{"compound": "tetragonal ZrPb2O2Se2", "space_group": "I4/mmm, #139", "method": "r2SCAN+SOC", "directionally averaged hole effective mass (harmonic mean) [m0]": 0.252}
{"compound": "wurtzite copper hydride", "system": "ε_biax = +1.2% in the (0001) plane", "method": "LDA", "directionally averaged hole effective mass (harmonic mean) [m0]": 0.429, "strain energy [meV per atom]": 0.941, "half-trace of the in-plane stress tensor (compression negative) [GPa]": 1.809}
{"compound": "2H-gallium(II) sulfide", "system": "[11-20], [1-100] shear strain component = +6.75%", "experiment": "unstrained GaS (beta polytype, hexagonal, P63/mmc): band gap = 2.53 eV (300 K, photomodulated reflectance)", "method": "r2SCAN+D3(BJ)", "calculated band gap [eV]": 1.6}
{"compound": "tetragonal Pd8W", "space_group": "I4/mmm, #139", "system": "[100], [001] shear strain component = +3.6%", "method": "r2SCAN", "N(E) within ~0.2 eV of EF [states/eV per atom]": 0.697, "strain energy [meV per atom]": 6.135, "τ [GPa]": 3.653}
{"compound": "TiMo2S6", "space_group": "Cm", "method": "r2SCAN+D3(BJ)", "atomic volume [Å³/atom]": 18}
{"compound": "tetragonal Hf3GeO8", "space_group": "I-42m, #121", "system": "cell parameters taken from Hf3SiO8", "method": "HSE06", "calculated band gap [eV]": 6.5}
{"compound": "rhombohedral BiCrTe2", "space_group": "R-3m, #166", "method": "PBEsol", "bulk modulus K [GPa]": 48}
{"compound": "trigonal Zn2Hg4S3Te3", "space_group": "P3m1, #156", "system": "P = 6 GPa", "method": "SCAN", "calculated band gap [eV]": 0.0}
{"compound": "monoclinic LiLuBaTe3", "space_group": "P2_1/m, #11", "method": "PET-MAD-S 1.6+D3(BJ) (machine-learned potential)", "formation energy per atom [eV/atom]": -1.7}
{"compound": "C7H5Br2NO2", "space_group": "P-1", "method": "r2SCAN+D3(BJ)", "remark": "doubtful", "CBM effective mass [m0]": 5.60}
{"compound": "rhombohedral Zn4HgSSe4", "space_group": "R3m, #160", "method": "LDA", "calculated minimum vertical band gap [eV]": 0.199}
{"compound": "cubic cesium hexafluoroscandate", "space_group": "Fm-3m, #225", "system": "cell parameters taken from Cs3TbF6", "method": "HSE06+BSE", "exciton binding energy (lowest direct state) [eV]": 2.589, "optical gap (lowest bright exciton) [eV]": 5.639, "refractive index at 589 nm including excitonic effects": 1.559}
{"compound": "tetragonal La2SmO4Cl", "space_group": "P4/mmm, #123", "method": "PBEsol", "density ρ [g/cm³]": 6.042, "average nearest-neighbor distance ⟨dNN⟩ [Å]": 2.438, "unit-cell parameter a [Å]": 3.986, "c-axis lattice parameter [Å]": 9.128, "mean bond length between the La site and its 4 nearest neighbours [Å]": 2.259}
{"compound": "Sn2STe", "space_group": "R-3m", "method": "HSE06", "remark": "doubtful: it includes the strain energy of another functional's geometry", "energy per atom referenced to the Amm2 structure [meV per atom]": -25.20}
{"compound": "tetragonal AlCu2Ti3", "space_group": "P4/mmm, #123", "method": "PBEsol", "lowest zone-centre optic mode frequency (negative when imaginary) [cm-1]": 111.7}
{"compound": "tetragonal TlLi2AsS4", "space_group": "I-42m, #121", "method": "HSE06", "unit-cell parameter a [Å]": 6.613, "c-axis lattice parameter [Å]": 8.341, "density ρ [g/cm³]": 3.837, "average nearest-neighbor distance ⟨dNN⟩ [Å]": 2.386, "shortest bond length from Tl to its first coordination sphere [Å]": 3.158, "first-shell Tl bond distance (max.) [Å]": 3.421}